First-principles data

Within WC, orthorhombic AuCdCsSe2 (space group Cmme) (+1.5% biaxial strain parallel to (001)) is found to have a cell volume per atom of 30.3 Å3/atom. Within HSE06+D3, rhombohedral N2O2Pt (space group R-3m) (+1.5% biaxial strain parallel to (0001)) is found to have a cell volume per atom of 14.0 Å3/atom. trigonal Hg2SeTe3Zn2 (space group P3m1) (-1.6% biaxial strain parallel to (10-10)) was studied in HISS, where its cell volume per atom equals 29.6 Å3/atom. Cu2Au3Sn (space group C2/m) was studied in HSE (remark: doubtful: it relaxed to a cell whose proportions differ from the given one's by over 8%), where its cell volume per atom equals 16.6 Å3/atom. tetragonal BaInN (space group P4/nmm) was studied in HSE, where its cell volume per atom equals 23.9 Å3/atom. tetragonal HgF (mercury(I) fluoride) (space group I4/mmm) was studied in rVV10, where its cell volume per atom equals 18.9 Å3/atom. Experimentally, it has a volume of 18.25 Å³/atom (diffraction). rhombohedral LiAlO2 (lithium metaaluminate) (space group R-3m) was studied in MACE-MPA-0 (machine-learned potential), where its cell volume per atom equals 10.0 Å3/atom. Measurements on LiAlO2 (P41212) find a volume of 10.43 Å³/atom (345 K, diffraction). wurtzite GaN (space group P63mc) (+2% biaxial strain in the (11-20) plane) was studied in Tersoff (force field), where its cell volume per atom equals 11.7 Å3/atom. Measurements on unstrained GaN (P63mc) find a volume of 11.52 Å³/atom (diffraction). Within BEEF-vdW, RbScO2 (space group P63/mmc) is found to have a cell volume per atom of 15.2 Å3/atom. As measured, RbScO2 (P63/mmc) has a volume of 14.63 Å³/atom (diffraction). Within OFR2, orthorhombic Bi2O2S (bismuth oxysulphide) (space group Fmmm) is found to have a cell volume per atom of 17.4 Å3/atom. Within r2SCAN+SOC, monoclinic CdHg2S5SeZn3 (space group Cm) (+3.6% biaxial strain parallel to (001)) is found to have a cell volume per atom of 23.9 Å3/atom. monoclinic LuS4Sc2 (space group C2/m) was studied in PET-OMat-S (machine-learned potential), where its cell volume per atom equals 21.1 Å3/atom. rhombohedral Bi4Se3 (space group R-3m) was studied in r2SCAN+D3(BJ), where its cell volume per atom equals 30.8 Å3/atom. Within rev-vdW-DF2, trigonal Ge2LaPt2Zr (space group P-3m1) is found to have a cell volume per atom of 20.1 Å3/atom. Au4AgIn (space group C2/m) was studied in r²SCAN, where its cell volume per atom equals 18.1 Å3/atom. Rb2MnCl5Br (space group I4mm) was studied in SevenNet-l3i5 (machine-learned potential), where its cell volume per atom equals 29.7 Å3/atom.